cubic MgIr2In (space group Fm-3m) was studied in DFT (r2SCAN), where its atomic volume equals 15.8 A^3/atom.
rhombohedral ordered Mg0.5Zn0.5O (space group R3m) was studied in WC (remark: doubtful), where its harmonic mean of the directional hole effective masses equals 0.712 m_0.
Within DFT (r2SCAN), Pb2HfZrO6 (space group P1) (at 1.5 GPa) (remark: without LO-TO splitting) is found to have a highest Γ-point phonon frequency of 791 cm-1.
NaCl-type InP was studied in DFT (PBEsol) (remark: doubtful), where its dimensionless electron–phonon coupling λel-ph equals 0.852.
Within DFT (LDA), trigonal TiNi2As2 (space group P-3m1) is found to have a formation energy from the elements of -0.56 eV atom⁻¹.
Within DFT (LDA), orthorhombic BeZn2S3 (space group Imm2) is found to have a bulk modulus K of 91 GPa.
Within DFT (r2SCAN), Cu2AlBS4 (space group I-4) (-0.8% biaxial strain in the (001) plane) is found to have an atomic volume of 16.0 A^3/atom.
Within PET-OMat-S (machine-learned potential), rhombohedral Mg2NiAg3 (space group R-3m) (on the lattice of Mg2NiCu3) is found to have a lowest Γ-point phonon frequency excluding acoustic modes (imaginary reported as negative) of -93.89 cm-1.
moganite (SiO2) (space group C2/c) (+3% biaxial strain in the (100) plane) was studied in DFT (r2SCAN), where its calculated min. direct gap equals 6.669 eV. Measurements on unstrained SiO2 (P42/mnm) find an optical gap of 8.75 eV (single crystal, 290 K, optical absorption threshold).
Within DFT (PBEsol), monoclinic ordered Al0.5In0.5P0.5Sb0.5 (space group Cm) is found to have a formation energy from the elements of -0.21 eV atom⁻¹.
Within PBEsol+D3, triclinic Na2LiH3I2ClBr3 (space group P1) is found to have an electron effective mass m* of 0.36 m_0.
Within DFT (PBEsol), In2Te (space group P-3m1) is found to have an atomic volume of 29.6 A^3/atom.
Within vdW-DF3-opt2, orthorhombic ordered BaSn0.5Ge0.5 (space group Amm2) is found to have a near-Fermi-level density of states (DOS, window half-width ≈ 0.2 eV) of 0.388 states/eV per atom and a Fermi velocity averaged over the Fermi surface of 3.103 10⁵ m/s.
Within DFT (PBEsol), Nb2VS3 (space group R32) is found to have a near-Fermi-level density of states (DOS, window half-width ≈ 0.4 eV) of 0.683 states/eV per atom, a mixing enthalpy with respect to P-6m2 NbS and P-6m2 VS of 22.24 meV per atom, a GH of 112.3 GPa, a VRH Young's modulus of 282.1 GPa, a highest Gamma-point phonon wavenumber of the calculated cell of 408.3 cm-1 and a Poisson's ratio from the Hill-averaged bulk and shear moduli of 0.256.
Within DFT (LDA), cubic HfIrGa (space group F-43m) is found to have a calculated Eg of 0.00 eV.
Within DFT (r2SCAN), tetragonal Cu2In (space group P4/nmm) is found to have a ρph(300 K) in the ab plane of 5.182 uOhm cm, a phonon-limited resistivity along the c axis at room temperature of 5.729 uOhm cm, a dimensionless electron–phonon coupling λel-ph of 0.400 and a mean free path le of conduction electrons at room temperature of 13.87 nm.